{"formula": "VSbO₅", "sg": "P4/nmm", "xc": "r2SCAN+D3(BJ)", "hole mass (harmonic mean over directions) [m_e]": 1.693}
{"formula": "Tl₂LiNa₂Br₅", "sg": "C2/m", "xc": "r2SCAN+SOC", "formation energy [eV/atom]": -1.47}
{"formula": "AgSr₄As", "sg": "P2/m", "xc": "r2SCAN+D3(BJ)", "volume [Å³/atom]": 41.9}
{"formula": "InS", "sg": "R-3m", "xc": "r2SCAN+D3(BJ)", "lowest optical phonon at the zone centre (negative if imaginary) [cm⁻¹]": 47.90}
{"formula": "L12 Pd₃Pt", "case": "under biaxial strain of -2% in the (001) plane", "xc": "DFT (LDA)", "volume [Å³/atom]": 14.1}
{"formula": "magnesium metaphosphate", "sg": "P-31m", "xc": "DFT-PBEsol", "bulk modulus [GPa]": 176}
{"formula": "Sn₂AgYS₄", "sg": "P2/m", "case": "+1% axial strain in the [001] direction", "xc": "DFT-PBEsol", "volume [Å³/atom]": 22.2}
{"formula": "gold", "case": "under biaxial strain of -3% in the (111) plane", "xc": "DFT-PBEsol", "phonon-limited resistivity at 300 K [μΩ cm]": 2.1, "measured": "unstrained Au (Fm-3m): resistivity 2.2 μΩ cm (bulk value)"}
{"formula": "Li3RhO4", "sg": "Cmmm", "case": "-2% biaxial strain in the (010) plane", "xc": "PET-OMat-S (machine-learned potential)", "volume [Å³/atom]": 8.8}
{"formula": "KGeO₆I", "sg": "P312", "xc": "DFT-r2SCAN", "remark": "doubtful", "hole mass (harmonic mean over directions) [m_e]": 4.942}
{"formula": "CdSr₂Si", "sg": "Amm2", "xc": "r2SCAN-L", "volume [Å³/atom]": 31.6}
{"formula": "potassium metagallate", "sg": "P6₃/mmc", "xc": "DFT (LDA)", "volume [Å³/atom]": 11.7, "measured": "KGaO2 (Pbca): volume 15.07 Å³/atom (diffraction)"}